When Zn2GaTaN4 (space group Pbca) is calculated with DFT-r2SCAN, the average volume per atom is 12.4 Å3/atom.
We ran DFT-r2SCAN on LiCuO$_{2}$ (space group Cmcm) and found that its average volume per atom is 9.4 Å3/atom.
We ran r2SCANh on Y$_{5}$Al$_{12}$GeN$_{18}$ (space group Pm) (ISPIN = 1) and found that its average volume per atom is 12.2 Å3/atom.
We ran DFT-r2SCAN on CoTaTe2 (space group P21/c) and found that its average volume per atom is 24.0 Å3/atom. Measurements on it find a volume of 22.21 Å³/atom (298 K, diffraction).